Simulation summary

K2AgMoBr6 [R-3m] was studied in r2SCAN+U+rVV10, where its V/N equals 31.2 Å³ per atom. NaScBr3 [P-1] was studied in r2SCAN+rVV10, where its V/N equals 26.7 Å³ per atom. Within r2SCAN+U, In3NpCl6 [P2_1/c] is found to have a V/N of 32.6 Å³ per atom. barium disulfide [Immm] was studied in r2SCAN+rVV10, where its V/N equals 30.1 Å³ per atom. When BaS2 (C2/c) is measured, the volume is 29.04 Å³/atom (diffraction). CaAgGe [Pnma] was studied in r²SCAN, where its V/N equals 21.4 Å³ per atom. Within r2SCAN+U, SrCu2(SeO3)2Cl2 [P2_1] is found to have a V/N of 16.0 Å³ per atom. Within r2SCAN+rVV10, Rb2NbI4Br2 [C2/m] is found to have a V/N of 37.6 Å³ per atom. Within r²SCAN, RhPt2 [I4/mmm] is found to have a V/N of 14.9 Å³ per atom. Y5Pd4Ga [P4/mmm] was studied in r²SCAN, where its V/N equals 21.7 Å³ per atom. Within r²SCAN, Zr7N8 [P-1] is found to have a V/N of 12.7 Å³ per atom. Ca2Rh4ZnGa3 [P-4m2] was studied in r²SCAN, where its V/N equals 18.0 Å³ per atom. Within r²SCAN, Sc5Fe2Te2 [Cmcm] is found to have a V/N of 21.4 Å³ per atom. Within r²SCAN, HfNbFeSi2 [C2/m] is found to have a V/N of 14.9 Å³ per atom. Within r²SCAN, Na4Cr3VSe8 [R-3m] is found to have a V/N of 20.8 Å³ per atom. Within r²SCAN, Y2Pt4P3 [I-4m2] is found to have a V/N of 17.7 Å³ per atom. Within r2SCAN+rVV10, BaCaBr4 [P2/c] is found to have a V/N of 34.7 Å³ per atom. Within r²SCAN, Ag9Au2Sb [P4/mmm] is found to have a V/N of 18.0 Å³ per atom. Ba2Pd6AlSn [C2/m] was studied in r²SCAN, where its V/N equals 23.0 Å³ per atom. Mn2SbAs [P-6m2] was studied in r²SCAN, where its V/N equals 19.6 Å³ per atom. Within r2SCAN+U, CsV2P5O16 [Pc] is found to have a V/N of 14.2 Å³ per atom. Sr8RhAu2In [P2/m] was studied in r²SCAN, where its V/N equals 42.4 Å³ per atom. Within r²SCAN, Hf2TiNiPd3As4 [Pm] is found to have a V/N of 17.0 Å³ per atom. Na2ZnCl2F2 [C2/m] was studied in r²SCAN, where its V/N equals 17.1 Å³ per atom. Within r2SCAN+rVV10, C15H10AgN5O4 [P2_1] is found to have a V/N of 10.4 Å³ per atom.